DFT results

compound, symmetry, system, functional, remark, result, experiment
GaAl₂As₃, P3m1, "neutral vacant Ga site (site 1 of 2), calculated in a cell of 36 atoms", PBE, doubtful, M_tot per cell 0.375 Bohr magnetons; maximum local spin moment 0.099 Bohr magnetons, -
Fe₂VN₃, P3m1, -, PBEsol, -, density of states within about 0.4 eV of the Fermi energy 0.710 states/eV per atom; spin polarisation near the Fermi level 11.09 %; maximum local spin moment 0.325 Bohr magnetons, -
LiInS₂, -, "(11-20) film, thickness ≈ 8 Å, indices referred to the ordered cell, Se substituted for the outermost S", HSE06@PBE, -, computed minimum vertical band gap 3.331 eV, -
MgAl₂O₄ spinel, -, -, PBEsol, -, unit-cell edge length a 8.111 Å; calculated density 3.542 g cm⁻³; average nearest-neighbor distance 1.928 Å; average distance from Mg to its 4 nearest neighbors 1.945 Å, "a = 8.071 Å (powder), density = 3.583 g/cm³ (spinel, at STP)"
CrVP2, Imm2, "(010) surface, 4.7 Å film", PBE, doubtful, average nearest-neighbor distance 2.294 Å; separation of the film's two opposite outermost atomic planes 3.440 Å; minimum atomic pair distance r_min 2.222 Å, -
YNi₂Pt₃, Cmmm, -, PBEsol, -, average distance from Pt to its 6 nearest neighbors 2.590 Å, -
MoO₂, -, "(100) film, thickness t ≈ 9 Å", LDA, doubtful, density of states within about 0.2 eV of the Fermi energy 0.679 states/eV per atom; maximum local spin moment 0.827 Bohr magnetons, -
Nb₄ZnAg₂Al₆Si₃, Pmm2, -, PBEsol, -, formation energy per atom -0.32 eV per atom, -
Ti₂CoNiSi₈, Cmmm, "Mn incorporated on the Ti sublattice, 1 of 4 replaced", PBE, doubtful, M_tot per cell 0.000 Bohr magnetons; maximum local spin moment 0.000 Bohr magnetons, -
ordered AlP₀.₄As₀.₆(112̄0), R3m, slab thickness = 8.0 Å, HSEsol, -, computed minimum vertical band gap 2.147 eV, -
argutite (GeO₂), -, -, PBEsol+D3(BJ), -, computed bandgap energy 1.12 eV, "optical gap = 5.35 eV (rutile, direct-allowed transition)"
InGa₅Te₅Se, Cm, "sheet, 1L nanosheet", HSE06@PBE, -, computed minimum vertical band gap 1.936 eV, -
Sr2Hf2Pb2As, Cc, -, MS2, doubtful: it includes the strain energy of another functional's geometry, formation energy per atom -0.43 eV per atom, -
2H-GaP(101̄0), -, slab thickness = 13.3 Å, LDA, doubtful: it includes the strain energy of another functional's geometry, γ_surf 0.89 J/m², "GaP (zinc-blende, F-43m): surface energy = 1.9 J/m² ((110) face)"
SrZrAs₂, R3̄m, "neutral vacant Sr site, calculated in a cell of 28 atoms", PBEsol, -, density of states within about 0.4 eV of the Fermi energy 0.287 states/eV per atom, -
ordered Zr₀.₅Ti₀.₅Si, Pmn2₁, "Bi incorporated on the Si sublattice (next to 2 Si, 4 Ti and 3 Zr), 1 of 16 replaced", PBE, -, energy of substitution 2.89 eV, -
metacinnabar (HgS), -, "(110) facet, slab thickness = 4.2 Å", r2SCAN, -, computed bandgap energy 1.47 eV, "HgS (F-43m): optical gap = 0.54 eV (film, absorption edge from transmission and reflection)"
ordered LiZnAs₀.₅P₀.₅, P4̄m2, -, PBE, -, electron effective mass m* 0.10 m_0, -
ordered Ga₀.₂₅Al₀.₇₅As, Pm, -, HSE06@PBE, -, computed maximum bandgap in the neighbourhood of the Fermi energy 1.967 eV; computed energy separation between the highest filled and lowest empty states 1.967 eV, "Ga0.25Al0.75As (alloy, F-43m): band gap = 2.0 eV (300 K, indirect, Schottky barrier photoresponse)"
Co₂FeAl, P4/mmm, -, MACE-MPA-0 (machine-learned potential), -, lowest zone-center optical phonon frequency (negative if imaginary) 190.5 1/cm, -
NbSi₂C₃, R3, "N incorporated on the C sublattice (site 2 of 4), 1 of 12 replaced", PBE, -, density of states within about 0.4 eV of the Fermi energy 0.297 states/eV per atom, -
ordered Si₀.₅Ge₀.₅, Cm, "neutral vacant Si site (site 1 of 6), 36-atom supercell, Si-rich conditions", optB86b-vdW, doubtful: it includes the strain energy of another functional's geometry, formation energy E_f 2.88 eV, -
Li2AgAlN2, Pmn21, "(100) surface, 9.7 Å film", PET-OMat-S (machine-learned potential), "doubtful: the cells may differ in a second way, such as a distortion that only some of them made, so their differences needn't come from the stated change", γ_surf 0.16 J/m², -
β-Ge3N4, P63/m, "(0001) surface, 4.7 Å film", PBE+D3, -, conduction band minimum below the vacuum level 5.62 eV, -
CsCl-type LiAg, Pm3̄m, -, rSCAN, -, density of states within about 0.2 eV of the Fermi energy 0.278 states/eV per atom; mean carrier speed at the Fermi energy 10.73 10⁵ m/s, -
KFeSe2, C2/c, "neutral K vacancy, 32-atom cell, from the pure elements", PBEsol, -, formation energy E_f 2.57 eV, -
Ta₃Nb₂CrN₆, P3, -, r2SCAN, doubtful: it includes the strain energy of another functional's geometry, formation energy per atom -1.15 eV per atom, -
KLaTe₂, R3̄m, "neutral K interstitial, calculated in a cell of 28 atoms", HSE06, -, computed maximum bandgap in the neighbourhood of the Fermi energy 2.154 eV; computed energy separation between the highest filled and lowest empty states 0.000 eV; M_tot per cell 1 Bohr magnetons; maximum local spin moment 0.102 Bohr magnetons, -
RbRu₂Ge₂(010), Fddd, slab thickness = 8.0 Å, PBE, -, work function φ 3.52 eV, -
marcasite-type RuSb₂(100), -, slab thickness = 12.0 Å, HSE06, "doubtful: the step to a band edge, which was taken from another method's bands, may not hold here", work function φ 4.78 eV, -
4H-SiC, P6₃mc, "Al incorporated on the Si sublattice (site 2 of 2), 1 of 16 replaced", PBE, -, energy of substitution 1.62 eV, -
WSSe, R3m, "sheet, 4-layer", PBE+D3(BJ), -, average nearest-neighbor distance 2.453 Å; vertical distance between the top and bottom atoms 21.87 Å; average layer-to-layer distance 6.202 Å, -